Computed values

According to r²SCAN, Sr2MgZnBi4 (I-4m2) has a lattice constant a of 4.572 Å, a lattice constant c of 23.73 Å, a density of 7.370 g/cm³, a mean distance to the nearest neighbour of 3.141 Å and a shortest distance between two atoms of 2.915 Å.
According to rVV10, a nanosheet of TiTe₂ (titanium ditelluride) (P6₃mc, hexagonal) (layer count 3) has a work function of 5.05 eV. Experiment gives TiTe2 (1T-CdI2 type, P-3m1) a work function of 5.5 eV ((001) face, very-low-energy electron diffraction).
At the GGA-PBEsol level, the V_{Nb}× defect in Pt₃Nb (I4/mmm, tetragonal) (36-atom supercell) shows a density of states within about 0.4 eV of the Fermi level of 0.654 states/eV per atom.
At the r²SCAN level, the Ca_{Na} defect (site 1 of 2) in Na₃TaS₄ (sodium tetrathiotantalate) (I4̄2m, tetragonal) (substituted fraction x = 1/15) shows a net spin moment of the cell of 1 μB and a largest spin moment on one atom of 0.126 μB.
At the optB88-vdW level, C15 Co₂Ti shows a density of states within about 0.4 eV of the Fermi level of 1.396 states/eV per atom.
At the PET-OMat-S (machine-learned potential) level, GaCoFeRu (F4̄3m, cubic) shows a formation energy of -0.14 eV per atom.
At the optPBE-vdW level, a (110) slab of RuB (ruthenium monoboride) (I4₁md, tetragonal) (slab thickness = 4.0 Å) shows a work function of 5.13 eV.
At the r²SCAN level, the V_{Zn}× defect (4-fold site) in Ga₄Zn₃PtSr₂ (P4̄m2, tetragonal) (30-atom supercell) shows a density of states within about 0.4 eV of the Fermi level of 0.422 states/eV per atom.